Y2SiGeO7 (Cm) (-1% uniaxial strain along [010]) was studied in GGA-PBEsol, where its calculated minimum direct band gap equals 4.466 eV.

2H-SnS2 (P-3m1) (-1% biaxial strain in the (0001) plane) was studied in HSE06@PBE, where its calculated minimum direct band gap equals 2.699 eV. Experiment gives unstrained SnS2 (P-3m1) a smallest direct gap of 2.88 eV (optical measurement).

ZnSnF6 (Pm) ((100) plane strained biaxially by -4.5%) was studied in PBE0@PBE, where its calculated minimum direct band gap equals 4.976 eV.

Within RPBE, Zn2TeSe (P-4m2) (-1% biaxial strain in the (100) plane) is found to have a calculated minimum direct band gap of 0.964 eV. In the lab, unstrained ZnSe0.5Te0.5 (alloy, F-43m) shows a band gap of 2.3 eV.

Within GLLB-SC, Au6CdZrSe6 (R3) is found to have a calculated minimum direct band gap of 1.385 eV.

Sn3SiO8 (Cmmm) (at 20 GPa) was studied in GGA-PBE, where its calculated minimum direct band gap equals 2.016 eV.

Within r²SCAN, Al3PAs2 (Imm2) is found to have a calculated minimum direct band gap of 1.951 eV.

TlI (Fm-3m) was studied in LDA, where its calculated minimum direct band gap equals 2.012 eV. Experimentally, TlI (Cmcm) has a band gap of 2.8 eV.

beta-Li3PO4 (Pmn21) (at 3 GPa) was studied in HSE06, where its calculated minimum direct band gap equals 8.320 eV. In experiments on Li3PO4 (Pnma) at ambient pressure, the optical gap is 8.37 eV (single crystal, 78 K, optical absorption edge at K = 100 cm-1).

ZrS2 (P4_2/nmc) was studied in GFN1-xTB (tight binding), where its calculated minimum direct band gap equals 0.726 eV.

Within PBE0@PBE, Ga2O3 (Ia-3) (at 10 GPa) is found to have a calculated minimum direct band gap of 5.110 eV. Experimentally, Ga2O3 (β, C2/m) at ambient pressure has a smallest direct gap of 4.9 eV (ARPES).

Within PBE0@PBE, ordered W0.5Mo0.5O3 (P4cc) ((001) plane strained biaxially by -2.25%) is found to have a calculated minimum direct band gap of 3.256 eV.

Within HSE06@PBE, K2PtH4 (I4/mmm) (-2.4% uniaxial strain along [100]) is found to have a calculated minimum direct band gap of 3.850 eV.

ZrSnS2Se2 (P3m1) was studied in HSE06@PBE, where its calculated minimum direct band gap equals 2.142 eV.

Within SCAN, Sb3N5 (Imm2) is found to have a calculated minimum direct band gap of 0.552 eV.

rhombohedral BaTiO3 was studied in HSEsol, where its calculated minimum direct band gap equals 4.491 eV. Experimentally, BaTiO3 (P4mm) has a smallest direct gap of 3.05 eV (298 K, optical absorption).

Within HSE06@PBE, In2GeSnO7 (Cm) is found to have a calculated minimum direct band gap of 3.480 eV.

Within HSE06@PBE, ordered W0.5Mo0.5S1.75Se0.25 (P3m1) (biaxially strained by +2% in the (0001) plane, cell otherwise fixed) is found to have a calculated minimum direct band gap of 1.340 eV.

Mo4S5Se3 (Pm) (-2.4% biaxial strain in the (001) plane) was studied in GW (G0W0 from PBE), where its calculated minimum direct band gap equals 1.368 eV.

YSbO4 (Cmmm) (external pressure of 7.5 GPa) was studied in PBE0, where its calculated minimum direct band gap equals 3.883 eV.

ordered MgSe0.75S0.25 (Pm-3m) was studied in HSE06, where its calculated minimum direct band gap equals 2.758 eV.

ordered W0.5Mo0.5S2 (P-6m2) (uniaxial [0001] strain of +1.5%, laterally clamped) was studied in HSE06@PBE, where its calculated minimum direct band gap equals 2.043 eV. As measured, unstrained W0.5Mo0.5S2 (alloy, P63/mmc) has a smallest direct gap of 1.92 eV (80 K, reflectance).

YLaCl6 (P-6) (biaxially strained by +3% in the (0001) plane, cell otherwise fixed) was studied in HSE03, where its calculated minimum direct band gap equals 5.229 eV.

Al3P2As (P3m1) was studied in HSE06, where its calculated minimum direct band gap equals 3.222 eV.

ferroelectric LiNbO3 (R3c) (biaxially strained by -1.5% in the (10-10) plane, cell otherwise fixed) was studied in HSE06@PBE, where its calculated minimum direct band gap equals 5.524 eV. In the lab, unstrained LiNbO3 (R3c) shows a smallest direct gap of 3.9 eV (single crystal, 298 K, direct transition).

A sheet of SnSSe (+3% biaxial strain in its plane) was studied in HSE06@PBE, where its calculated minimum direct band gap equals 1.801 eV.

Pb2SnTiO6 (Fm-3m) (external pressure of 1.5 GPa) was studied in GGA-PBEsol, where its calculated minimum direct band gap equals 2.591 eV.

ordered K0.5Li0.5S (P6_3/mmc) was studied in mBJ, where its calculated minimum direct band gap equals 2.986 eV.

YSc4InN6 (Cm) was studied in GGA-PBE, where its calculated minimum direct band gap equals 1.004 eV.

Within vdW-DF-cx, InOBr (Pmmn) (+4.5% uniaxial strain along [010], other dimensions held) is found to have a calculated minimum direct band gap of 1.943 eV.

Within B3LYP, ordered Sn0.125Si0.875 (P-43m) is found to have a calculated minimum direct band gap of 1.307 eV.

Within r²SCAN, a free-standing 2D crystal of ZnSnCl6 (at the lattice parameters of ZnGeCl6) is found to have a calculated minimum direct band gap of 3.657 eV.